crystal  symmetry  case  theory  remark  E$_{vac}$ − E$_{VBM}$ [eV]  measured
(001)-oriented scheelite ZrGeO$_4$ surface  -  10.5 Å thin film  PBEsol  -  7.53  -
CaAl2Ge2  P-3m1  (11-20) surface, 4.2 Å film  PBE  -  4.38  -
(110)-oriented zinc-blende GaN surface  F-43m, No. 216  8.0 Å thin film  PBEsol  -  5.81  GaN (P63mc): ionisation energy 7.5 eV (p-type; sum of electron affinity and band gap)
(11-20)-oriented ordered Rb$_{0.5}$K$_{0.5}$Cl surface  R-3m, No. 166  4.5 Å thin film  PBE+D3(BJ)  -  5.96  -
low quartz (SiO$_2$)  -  (0001) surface, 12.7 Å thin film  r2SCAN  -  8.71  SiO2 (amorphous): ionisation energy 9.4 eV
CdSiP$_2$  -  film, in (11-20) orientation,, thickness: approx. 8 Å, indexing: ordered cell, substitution: Sb for outermost P  PBEsol  -  4.81  -
(100)-oriented ordered YSc$_{0.5}$In$_{0.5}$N$_2$ surface  I4/mmm, No. 139  11.9 Å thin film  PBE  -  3.46  -
ordered W$_{0.5}$Mo$_{0.5}$O$_3$  Pm, No. 6  2D sheet, 2L  r2SCAN  doubtful  7.98  -
(110)-oriented chalcopyrite SnBeP$_2$ surface  -  9.5 Å thin film  BLYP  -  5.02  -
(001)-oriented SiS$_2$ surface  Pa-3, No. 205  5.7 Å thin film  PBEsol  doubtful: the cells may differ in a second way, such as a distortion that only some of them made, so their differences needn't come from the stated change  6.21  -
InGaAl2P4  Cm  (010) surface, 9.8 Å film  HSE06@PBE  -  5.94  -
(111)-oriented SnCs$_2$I$_6$ surface  Fm-3m, No. 225  20.0 Å thin film  PBEsol+D3(BJ)  -  5.59  SnCs2I6 (Fm-3m): ionisation energy 5.94 eV (powder, 300 K, UPS)